Computed values

FeGaO₃ (P1, No. 1) / r2SCAN+U / magnetic moment: 0.00 μB/atom [measured: FeGaO3 (orthorhombic Pc2_1n, Pna21): saturation moment per atom = 0.09 μB (ceramic, 5 K, vibrating sample magnetometry)]
BaSr₁₀Ca₆ (P-31m, No. 162) / r2SCAN / magnetic moment: 0.06 μB/atom
Np₄PuS₅ (I4/m, No. 87) / r2SCAN / magnetic moment: 0.00 μB/atom
LaAl₃AmO₇ (P2₁, No. 4) / r2SCAN / magnetic moment: 0.58 μB/atom